| crystal | symmetry | method | remark | result | experiment |
|---|---|---|---|---|---|
| AlCuAg$_2$Sc$_4$ | R$\bar{3}$m | HSE06 hybrid DFT | - | lowest ω$_{opt}$(Γ) (< 0 if imaginary) 63.79 cm-1 | - |
| CuCoO$_4$ | I4$_1$md | PET-OMat-S (machine-learned potential) | without LO-TO splitting | top zone-centre optical mode 645 cm-1 | - |
| C$_6$F$_4$I$_2$ | P2$_1$/c | rVV10 | - | atomic volume 17.2 Å^3/atom | volume 17.39 Å³/atom (180 K, diffraction) |
| GaAl3N3Sb | P3m1 | rev-vdW-DF2 | - | formation energy -1.02 eV/atom | - |